Simulation summary

DFT-PBE predicts that PbAl₂CGe [P3m1, trigonal] has a volume of 19 Å³ per atom.

DFT-PBE predicts that SnSi₅C₆ [P3m1, trigonal] (+1.5% biaxial strain parallel to (0001)) has a strain normal to the (0001) plane of -0.320 %.

MACE-MPA-0 (machine-learned potential) predicts that W₂MoSi₆ [C222, orthorhombic] (-0.75% biaxial strain parallel to (001)) has a volume of 13 Å³ per atom.

revPBE gives MoReTe₄ [P-6m2, hexagonal] a density of states within about 0.2 eV of the Fermi level of 0.493 states/eV per atom, a spin polarisation near the Fermi level of 41.78 % and a largest spin moment on one atom of 0.591 μB.

GW (G0W0@PBEsol) predicts that cubic strontium titanate (-3% biaxial strain parallel to (111)) has a calculated smallest direct gap of 3.622 eV. Experiment gives unstrained SrTiO3 (perovskite, Pm-3m) a smallest direct gap of 3.75 eV (ellipsometry).

DFT (LDA) gives K₄SbVO₆ [P3, trigonal] (remark: doubtful) a hole mass (harmonic mean over directions) of 8.422 m_e.

DFT-PBEsol predicts that NaCr₂O₄ [I4₁/amd, tetragonal] (at the lattice parameters of NaMo₂O₄) has a magnetic moment of 0.0 μB per atom.

SevenNet-l3i5+D3(BJ) (machine-learned potential) gives LiPS₃ [C2/m, monoclinic] a volume of 20 Å³ per atom. Experimentally, LiPS3 (C2/m) has a volume of 20.67 Å³/atom (diffraction).

PBEsol+D3 predicts that Mg₂CdZn₃O₆ [P3m1, trigonal] (+1% biaxial strain parallel to (11-20)) has a hole mass (harmonic mean over directions) of 1.091 m_e, an energy relative to the unstrained cell of 1.944 meV/atom and a mean in-plane stress, positive in tension of 3.121 GPa.

MACE-MPA-0 (machine-learned potential) predicts that copper(II) selenide [P4₂/mmc, tetragonal] has a bulk modulus of 60 GPa.

PBE+U gives Sr₂CrSO₆ [I4/m, tetragonal] a lattice constant a of 5.336 Å and a lattice constant c of 8.131 Å.

DFT-r2SCAN gives Na₆Mn₂FeO₆ [C2/c, monoclinic] a magnetic moment of 0.0 μB per atom.

DFT-PBE predicts that BaPbRu₂O₆ [I-42m, tetragonal] has a magnetic moment of 0.3 μB per atom.

GW (G0W0@PBE) predicts that tetragonal barium titanate [P4mm, tetragonal] has a calculated smallest direct gap of 3.897 eV. Experiment gives it a smallest direct gap of 3.05 eV (298 K, optical absorption).

DFT-r2SCAN gives ordered AgMg₀.₅Hg₀.₅AsS₃ [P1, triclinic] ([100] axis strained uniaxially by -1.5%) an electron effective mass of 0.54 electron masses.

DFT-PBE predicts that TiSi₃O₈ [C2/m, monoclinic] has a formation energy of -2.7 eV per atom.